{"compound": "SnSiO4", "space_group": "Pc", "system": "N substituting for O (site 3 of 4), 6.25% N", "method": "PW91", "theoretical gap between filled and empty levels [eV]": 1.138}
{"compound": "ordered BiSbS1.5Te1.5", "space_group": "Cm", "system": "sheet, layer number N = 1", "method": "LDA", "remark": "doubtful", "electron affinity [eV]": 5.24}
{"compound": "ordered Ge0.75Si0.25", "space_group": "P63mc", "system": "gallium-on-germanium substitution (next to 4 Ge), on 1 of 24 sublattice sites", "method": "PBEsol", "lattice constant a [Å]": 3.947, "lattice constant c [Å]": 13.01, "mean distance from the doped site to its 4 nearest neighbours [Å]": 2.416, "change in volume per atom [%]": -0.101}
{"compound": "ordered Na2Si0.5Ge0.5S2O", "space_group": "Cm", "method": "SevenNet-l3i5 (machine-learned potential)", "transverse speed of sound in a polycrystal [km/s]": 2.435, "elastic Debye temperature [K]": 292.1}
{"compound": "ordered GeS0.5Te0.5", "space_group": "Pm", "system": "neutral tellurium vacancy defect, 32-atom supercell, referenced to the pure elements", "method": "PET-OMat-S (machine-learned potential)", "formation energy [eV]": 1.29}
{"compound": "Al2GaPAs2", "space_group": "P3m1", "system": "(11-20) surface plane, slab thickness = 4.0 Å", "method": "LDA", "remark": "doubtful: it includes the strain energy of another functional's geometry", "surface energy [J/m2]": 0.76}
{"compound": "ordered Si0.5Ge1.5N2O", "space_group": "P1", "system": "neutral germanium vacancy defect (site 3 of 3), 30-atom supercell, referenced to the pure elements", "method": "r2SCAN", "remark": "doubtful: it includes the strain energy of another functional's geometry", "formation energy [eV]": 9.90}
{"compound": "hcp Ir", "space_group": "P63/mmc", "system": "(11-20) surface, 4.1 Å film", "method": "SevenNet-l3i5 (machine-learned potential)", "surface energy [J/m2]": 2.70}
{"compound": "trigonal BaSi2", "space_group": "P-3m1", "system": "(11-20) surface plane, slab thickness = 6.1 Å", "method": "PBE", "density of states within about 0.2 eV of the Fermi level [states/eV per atom]": 0.562}
{"compound": "Si5C4Ge", "space_group": "I-4", "system": "neutral Ge vacancy, 40-atom cell, from the pure elements", "method": "PBEsol", "remark": "doubtful: it includes the strain energy of another functional's geometry", "formation energy [eV]": 2.59}
{"compound": "TiHf4C2N3", "space_group": "Cm", "system": "bismuth-on-hafnium substitution (site 2 of 4), on 1 of 12 sublattice sites", "method": "PBE", "remark": "doubtful: it includes the strain energy of another functional's geometry", "substitution energy [eV]": 8.83}
{"compound": "Mg3S2Se", "space_group": "P3m1", "system": "silver-on-magnesium substitution (next to 3 S and 1 Se), on 1 of 12 sublattice sites", "method": "PBEsol", "lattice constant a [Å]": 4.037, "lattice constant c [Å]": 10.06, "mean distance from the doped site to its 4 nearest neighbours [Å]": 2.519, "change in volume per atom [%]": -0.062}
{"compound": "Sc2GaAlO6", "space_group": "R3", "system": "neutral Al-on-Sc antisite (site 2 of 2), 40-atom cell", "method": "PBEsol", "mean outward shift of the defect site's first shell of neighbours [Å]": -0.118, "largest shift of a host atom [Å]": 0.151}
{"compound": "In2NP", "space_group": "Pmc21", "method": "PBEsol", "volume [Å³/atom]": 19.9}
{"compound": "NbTi2N3", "space_group": "I4/mmm", "system": "(001) surface plane, slab thickness = 12.8 Å", "method": "PET-OMAD-S (machine-learned potential)", "surface energy [J/m2]": 1.32}
{"compound": "ordered W0.5Mo0.5GeSi", "space_group": "P4mm", "system": "neutral tungsten vacancy defect, 24-atom supercell, referenced to the pure elements", "method": "PET-MAD-S 1.6 (machine-learned potential)", "formation energy [eV]": 2.75}
{"compound": "TaMoC2", "space_group": "P-6m2", "system": "(11-20) surface, 4.4 Å film", "method": "PBEsol", "mean distance to the nearest neighbour [Å]": 2.078, "distance between the film's outermost nuclei [Å]": 2.785, "shortest distance between two atoms [Å]": 2.026}
{"compound": "AgCsF3", "space_group": "I4/mcm", "system": "neutral cesium vacancy defect, 30 atoms/cell", "method": "LDA", "density of states within about 0.4 eV of the Fermi level [states/eV per atom]": 0.216}
{"compound": "Sn2Si4C3Ge3", "space_group": "P3m1", "method": "r2SCAN", "lattice constant a [Å]": 3.658, "lattice constant c [Å]": 18.16}
{"compound": "ordered MgSn0.5Si0.5O3", "space_group": "R3", "method": "HSE06@PBE", "theoretical widest gap near the Fermi level [eV]": 5.302, "theoretical gap between filled and empty levels [eV]": 5.302}
{"compound": "BaSn3", "space_group": "P63/mmc", "method": "r2SCAN", "density of states within about 0.4 eV of the Fermi level [states/eV per atom]": 0.410}
{"compound": "ordered Si0.5Ge0.375Sn0.125", "space_group": "P3m1", "system": "neutral germanium vacancy defect (next to 4 Si), 32-atom supercell, referenced to the pure elements", "method": "PET-OMAD-S (machine-learned potential)", "formation energy [eV]": 3.36}
{"compound": "FeB-type TiSi", "space_group": "Pnma", "system": "(100) surface plane, slab thickness = 13.1 Å", "method": "MACE-MPA-0 (machine-learned potential)", "surface energy [J/m2]": 2.30}
{"compound": "Zn2NCl", "space_group": "P3m1", "system": "neutral chlorine self-interstitial, +2% biaxial strain in the (0001) plane of the ordered structure, 36-atom supercell", "method": "LDA", "theoretical widest gap near the Fermi level [eV]": 0.207, "theoretical gap between filled and empty levels [eV]": 0.080, "lab value": "undoped Zn2NCl (Pna21): band gap 3.21 eV"}
{"compound": "HgCd2S2Se", "space_group": "P3m1", "system": "(11-20) surface, 8.4 Å film", "method": "HSEsol", "electron affinity [eV]": 4.28}
{"compound": "WMoSi4", "space_group": "P4/mmm", "system": "(110) surface, 6.8 Å film", "method": "PBEsol", "density of states within about 0.2 eV of the Fermi level [states/eV per atom]": 0.621}
{"compound": "SnGe2SeTe2", "space_group": "P3m1", "system": "(11-20) surface, 8.4 Å film", "method": "LAK", "electron affinity [eV]": 3.94}
{"compound": "SnZrHf2O8", "space_group": "P1", "method": "PBEsol", "volume [Å³/atom]": 11.6}
{"compound": "InAs", "system": "neutral arsenic vacancy defect, 32-atom simulation cell, As-rich chemical potentials", "method": "PBEsol", "formation energy [eV]": 2.59}
{"compound": "wurtzite InN", "space_group": "P63mc", "system": "(11-20) surface, 7.1 Å film", "method": "PBEsol", "ionization energy [eV]": 5.39}
{"compound": "B1 ScN", "system": "(001) surface plane, slab thickness = 20.1 Å", "method": "PBE", "density of states within about 0.2 eV of the Fermi level [states/eV per atom]": 0.019}
{"compound": "Sb2Se3", "space_group": "Pnma", "system": "sheet, layer number N = 1", "method": "LDA", "remark": "doubtful: it includes the strain energy of another functional's geometry", "formation energy [eV/atom]": -0.14}